potassium sodium iodide (K₃Na₂I₅) in #71, (010) surface plane, 6.8 Å thick film
functional: DFT (PBEsol)
computed E_g (direct): 3.960 eV

silver aluminum fluoride (Ag₂AlF₅), film with its surfaces parallel to the (010) planes, ~14 Å thick, indexed on the ordered crystal's axes, outermost F replaced by Br
functional: HSE06 hybrid DFT
computed E_g (direct): 1.821 eV

N2 Se1 Th2(112̄0) slab in #164, 4.0 Å thick film
functional: DFT (PBEsol)
computed E_g (direct): 1.440 eV

Ga2 S1 Se1 in #160, freestanding sheet, 2-layer stack
functional: HSE06@PBE
computed E_g (direct): 2.653 eV

Ga2 O7 Si2(010) slab in #14, 4.7 Å thick film
functional: HSEsol
computed E_g (direct): 4.257 eV

bismuth indium telluride (BiInTe₃) in #11, freestanding sheet, 1L
functional: HSE06+D3
computed E_g (direct): 1.265 eV

indium gallium arsenide (In₃GaAs₄) in #156, (112̄0) surface plane, 8.4 Å thick film
functional: HISS+SOC
computed E_g (direct): 1.935 eV
experiment: bulk In3GaAs4 (alloy, F-43m): band gap 0.57 eV (13 K, photoluminescence)

As1 B5 P2 Sb2(010) slab in #44, 3.4 Å thick film
functional: DFT (PBEsol)
computed E_g (direct): 0.988 eV

BaIn2Te4 in I422, (100) surface, 12.7 Å film
functional: r2SCAN meta-GGA
computed E_g (direct): 1.608 eV

silver telluride (Ag₃Te) in #139, (100) surface plane, 4.3 Å thick film
functional: DFT (PBEsol)
remark: doubtful: the gap is so narrow that the bands may be crossed or inverted
computed E_g (direct): 0.091 eV

orthorhombic antiperovskite Ba₃GeO(100) slab, 11.3 Å thick film
functional: HSE06 hybrid DFT
computed E_g (direct): 0.213 eV
experiment: Ba3GeO (Pnma): optical gap 0.58 eV (at an unstated temperature, by diffuse reflectance, on a polycrystal)

calcium tin oxide (Ca₂SnO₄) in #55
functional: HSE06 hybrid DFT
computed E_g (direct): 4.608 eV
experiment: band gap 5.05 eV

Pb2Cd2SnSe5 in R-3m, (010) surface, 8.4 Å film
functional: DFT (PBEsol)
computed E_g (direct): 0.730 eV

Ba2 H2 Se1(101̄1) slab in #164, 13.9 Å thick film
functional: HSE06 hybrid DFT
computed E_g (direct): 2.772 eV

magnesium lead sulfide (MgPb₂S₃) in #71, (010) surface plane, 11.5 Å thick film
functional: MS1
computed E_g (direct): 1.851 eV

rubidium silver niobium sulfide (Rb₂AgNbS₄) in #70, (010) surface plane, 10.1 Å thick film
functional: HSE06 hybrid DFT
computed E_g (direct): 2.402 eV

Hf1 S2 Se2 Zr1 in #12, freestanding sheet, 1L
functional: HSE06+D3(BJ)
computed E_g (direct): 1.589 eV
hole effective mass (harmonic mean over directions): 0.228 m_e

Sr2SnO2S2 in C2/m, (010) surface, 3.8 Å film
functional: r2SCAN meta-GGA
computed E_g (direct): 3.615 eV

Pb2 Se1 Sn2 Te3(101̄0) slab in #166, 6.4 Å thick film
functional: HSE12
computed E_g (direct): 0.647 eV

HgC4N2H4Br2 in C2/m, (100) surface, 6.0 Å film
functional: DFT-LDA
computed E_g (direct): 1.845 eV

As1 Au1 O4 in #82
functional: HSEsol+SOC
computed E_g (direct): 3.833 eV

indium aluminum selenide (InAlSe₃) in #160, freestanding sheet, 1L
functional: rVV10
computed E_g (direct): 0.844 eV

At4 Mg1 Sn1 in #12, freestanding sheet, 1L
functional: HISS+SOC
computed E_g (direct): 2.218 eV

Cd5S2Se3 in I-4m2
functional: HSE06 hybrid DFT
computed E_g (direct): 1.637 eV

SrAuAs in I41md, (110) surface, 12.4 Å film
functional: HSE06 hybrid DFT
computed E_g (direct): 0.622 eV

magnesium indium bromide (MgInBr₃) in #62
functional: HSE06 hybrid DFT
computed E_g (direct): 3.135 eV

Bi1 I1 Se1(010) slab in #62, 4.2 Å thick film
functional: DFT (PBEsol)
computed E_g (direct): 1.912 eV
experiment: Bi1 I1 Se1 (Pnma): smallest direct gap 1.39 eV (film, room-temperature photoluminescence peak)

Cd4 Hg1 Se1 Te4 in #8
functional: r2SCAN+SOC
computed E_g (direct): 0.442 eV

Ba2 Br2 C1 N2(010) slab in #12, 11.5 Å thick film
functional: HSEsol
computed E_g (direct): 4.066 eV

barium zinc oxide (BaZnO₂) in #62, (100) surface plane, 6.0 Å thick film
functional: PBEsol+D3(BJ)
computed E_g (direct): 2.281 eV

tin platinum sulfide (Sn₃PtS₈) in #166, freestanding sheet, 2-layer stack
functional: DFT-LDA
computed E_g (direct): 1.541 eV

sodium indium iodide (NaIn₂I₃) in #71, (001) surface plane, 14.3 Å thick film
functional: GW (G0W0 from PBEsol)
computed E_g (direct): 3.294 eV